Calculated properties

With LDA, we obtain for Bi2Pd (space group I4/mmm) (+1.2% biaxial strain in the (001) plane) (remark: without LO-TO splitting) a highest optical phonon frequency at Γ of 111 cm^-1.
Calculations on AlNb (space group Cmmm, No. 65) with PET-OMAD-S (machine-learned potential) yield a bulk modulus B of 144 GPa.
Calculations on GeSc2Se2Te2 (space group Pmm2, No. 25) (+1.5% biaxial strain in the (010) plane) with SevenNet-0 (machine-learned potential) yield a mean atomic volume of 27.4 Å3/atom.
Calculations on hafnium silicate (HfSiO4) (space group Fmmm, No. 69) (-2.4% uniaxial strain along [010], other dimensions held) with optB88-vdW yield a calculated E_gap of 4.10 eV. When unstrained HfSiO4 (amorphous) is measured, the band gap is 6.0 eV.
With SevenNet-0+D3(BJ) (machine-learned potential), we obtain for In4PSb3 (space group P-4m2) a mean atomic volume of 32.5 Å3/atom.
Calculations on In4BPAs4 (space group I4mm, No. 107) with GGA-PBE yield a density of 5.918 g/cm^3, a mean nearest-neighbor separation of 2.508 Å, a lattice parameter a of 3.969 Å, a c-axis lattice parameter of 28.53 Å and a mean distance between the boron site and the 6 closest atoms of 2.524 Å.
With GW (G₀W₀@PBE), we obtain for ZnHgMgS3 (space group P3m1, No. 156) (-2.4% biaxial strain in the (0001) plane) a calculated E_gap of 1.58 eV.
With GGA-PBEsol, we obtain for VTiO4 (space group I-4m2, No. 119) (+1.5% biaxial strain in the (110) plane) a mean atomic volume of 11.1 Å3/atom.
With PBE+D3(BJ), we obtain for wurtzite cadmium selenide a minimum optical phonon frequency ω_min at the Γ point (imaginary modes negative) of 26.28 cm^-1.
With LDA, we obtain for ScGaO3 (space group R32) (remark: doubtful) a directional harmonic mean hole mass ⟨1/m_h*⟩⁻¹ of 1.367 m_0.
With GGA-PBE, we obtain for GeY2S4 (space group I-4m2, No. 119) (+0.75% uniaxial strain along [001]) an elastic strain energy of 0.432 meV/atom and an applied uniaxial stress (σ > 0 for tension) of 0.840 GPa.
Calculations on PbCsBrCl2 (space group P4/mmm, No. 123) (+2.25% uniaxial strain along [001]) with GGA-PBEsol yield a mean transverse strain ε_trans of -0.229 %.
With GGA-PBEsol, we obtain for Ge5Si3 (space group P3m1) (+3.6% uniaxial strain along [1-100]) a lattice parameter a of 4.032 Å, a c-axis lattice parameter of 12.84 Å, a density of 4.201 g/cm^3, a mean nearest-neighbor separation of 2.408 Å, a min. Ge–1NN distance of 2.391 Å and a first-shell Ge bond distance (max.) of 2.473 Å.
Calculations on ordered InTe0.5Se0.5 (space group Cm, No. 8) (-1.2% biaxial strain in the (001) plane) with PBE+D3(BJ) yield a first-shell In bond distance (max.) of 2.841 Å and a (001) out-of-plane strain of 0.907 %.
With vdW-DF2, we obtain for selenium (Se) (space group P3_121, No. 152) (-2% biaxial strain in the (0001) plane) a mean atomic volume of 30.1 Å3/atom. As measured, unstrained Se (P3121) has a volume of 27.26 Å³/atom (diffraction).
With HSE06, we obtain for Tl3SbS3 (space group R3m) a calculated minimum direct band gap of 1.674 eV.
With PBE+U, we obtain for MnHfCa2O6 (space group Fm-3m, No. 225) a heat of formation of -3.10 eV atom⁻¹.
Calculations on GaInPSb (space group I-4m2, No. 119) with PET-OMAD-S (machine-learned potential) yield a mean atomic volume of 26.8 Å3/atom.
With r²SCAN, we obtain for AlGa2InO6 (space group R3, No. 146) (+1.12% shear strain between [0001] and [11-20]) an effective mass of electrons of 0.27 m_0.
Calculations on Sr2SO5 (space group C2/m, No. 12) with GGA-PBEsol (remark: without LO-TO splitting) yield a highest optical phonon frequency at Γ of 1114 cm^-1.
With GGA-PBEsol, we obtain for ordered Mg0.5Hg0.5S (space group P-4m2, No. 115) a C33 of 65.24 GPa, a C44 of 24.55 GPa, a Poisson's ratio (Hill) of 0.370, a polycrystalline longitudinal sound velocity of 4.016 km/s, a shear sound speed (polycrystalline) of 1.824 km/s and a Debye temperature Θ_D from the average sound velocity of 212.5 K.
Calculations on TiInScSiO7 (space group P1, No. 1) with MACE-MPA-0 (machine-learned potential) yield a heat of formation of -2.92 eV atom⁻¹.
Calculations on NaRbO (space group P4/nmm, No. 129) (at 6 GPa) with WC yield a mean atomic volume of 18.3 Å3/atom.
Calculations on MnP-type platinum monogermanide (+1.6% biaxial strain in the (001) plane) with GGA-PBEsol yield a calculated E_gap of 0.00 eV. In experiments on unstrained PtGe (Pnma), the band gap is 0 eV (a metal, no gap).